Calculated properties

Within GGA-PBEsol, a neutral O vacancy in AgCoO2 (space group R-3m) (28-atom cell) is found to have a mean outward relaxation of the nearest neighbours around the defect of -0.207 Å and a maximum host-atom displacement of 0.648 Å.

S-site Cl in TaMoS$_2$Se$_2$ (space group P$\bar{6}$m2) (site fraction 1/8) was studied in r²SCAN (remark: doubtful: it includes the strain energy of another functional's geometry), where its energy of substitution equals -0.68 eV.

ordered AlSb$_{0.25}$As$_{0.75}$ (space group P$\bar{4}$3m) was studied in GGA-PBEsol, where its computed widest gap in the density of states around E$_F$ equals 0.664 eV and its computed energy separation between the highest filled and lowest empty states equals 0.664 eV.

Within PW91, Al3BAs4 (space group P-43m) (remark: doubtful: it includes the strain energy of another functional's geometry) is found to have a formation energy referenced to the F$\bar{4}$3m phases of BAs and AlAs of 134.9 meV atom⁻¹.

ordered Ga$_{1.5}$Al$_{0.5}$O$_3$ (space group R3) was studied in HSE06@PBE, where its computed widest gap in the density of states around E$_F$ equals 4.665 eV and its computed energy separation between the highest filled and lowest empty states equals 4.665 eV. Measurements on Ga1.5Al0.5O3 (alloy, monoclinic beta, C2/m) find a band gap of 5.15 eV (film, XPS energy loss onset).

The (100) facet of white tin (Sn) (17.8 Å slab) was studied in GGA-PBE, where its mean distance to the closest neighbouring atom equals 3.016 Å, its geometric slab thickness excluding atomic radii equals 14.90 Å and its smallest interatomic separation equals 3.014 Å.

A neutral Pb antisite on the Ba site in Ba$_2$ZrPbO$_6$ (space group Fm$\bar{3}$m) (40 atoms per supercell, pure elements as reference) was studied in rev-vdW-DF2 (remark: doubtful: it includes the strain energy of another functional's geometry), where its formation energy equals 4.40 eV.

Within PBE0@PBE, ordered Hf$_{0.5}$Zr$_{0.5}$O$_2$ (space group P2$_1$/c) is found to have a computed VBM–CBM gap of 6.35 eV.

ordered Ta$_{0.5}$Nb$_{0.5}$Co$_3$ (space group P4/mmm) was studied in GGA-PBEsol, where its mean atomic volume equals 11.5 Å³ per atom.

Within GGA-PBEsol, neutral O in an interstitial position in Si (32 atoms per supercell, pure elements as reference) (remark: doubtful) is found to have a formation energy of -2.57 eV.

The (010) surface of Na2PbO2 (space group P212121) (10.1 Å film) was studied in r²SCAN (remark: doubtful: it includes the strain energy of another functional's geometry), where its surface formation energy equals 0.78 J/m2.

Within r²SCAN, the MgS(10$\bar{1}$0) surface (space group P6$_3$mc) (10.5 Å slab) is found to have an EA of 3.72 eV.

In$_2$Ga$_3$AlAs$_6$ (space group P3m1) was studied in GGA-PBEsol, where its unit-cell parameter a equals 4.106 Å and its cell length c equals 20.18 Å.

Within PET-OMAD-S+D3(BJ) (machine-learned potential), an isolated sheet of CdTeMoO$_6$ (space group P$\bar{4}$2$_1$m) (thickness 1 layer) is found to have an energy of cleavage of 0.74 J/m2.

MgCdZnO$_3$ (space group P3m1) was studied in MACE-MPA-0+D3(BJ) (machine-learned potential), where its second-order elastic constant C$_{44}$ equals 20.95 GPa, its polycrystalline Poisson's ratio ν (Hill average) equals 0.379, its longitudinal wave speed c$_L$ in a polycrystal equals 5.395 km s⁻¹, its polycrystalline shear wave velocity equals 2.386 km s⁻¹ and its elastic-constant Debye temperature T$_D$ equals 337.2 K.

CsI (space group Fm$\bar{3}$m) was studied in MACE-MPA-0 (machine-learned potential), where its mean atomic volume equals 58.1 Å³ per atom. In experiments on CsI (Pm-3m), the volume is 47.62 Å³/atom (diffraction).